## MoWS2Te2 (P-6m2), +1.5% (0001) biaxial strain
MACE-MPA-0+D3(BJ) (machine-learned potential) results
remark: without LO-TO splitting
maximum zone-center phonon frequency (no LO-TO splitting): 398 cm⁻¹

## GeSi5 (P3m1), under 1 GPa
Tersoff (force field) results
remark: without LO-TO splitting
maximum zone-center phonon frequency (no LO-TO splitting): 534 cm⁻¹

## Ge7Sn (P3m1), -3% (0001) biaxial strain
GFN1-xTB (tight binding) results
remark: without LO-TO splitting
maximum zone-center phonon frequency (no LO-TO splitting): 254 cm⁻¹
measured: Ge0.875Sn0.125 (alloy, diamond cubic, biaxially strained, Fd-3m): highest zone-centre phonon = 295 cm⁻¹ (film, 125 K, Raman spectroscopy)

## HfVN2 (P-6m2)
GGA-PBEsol results
remark: without LO-TO splitting
maximum zone-center phonon frequency (no LO-TO splitting): 674 cm⁻¹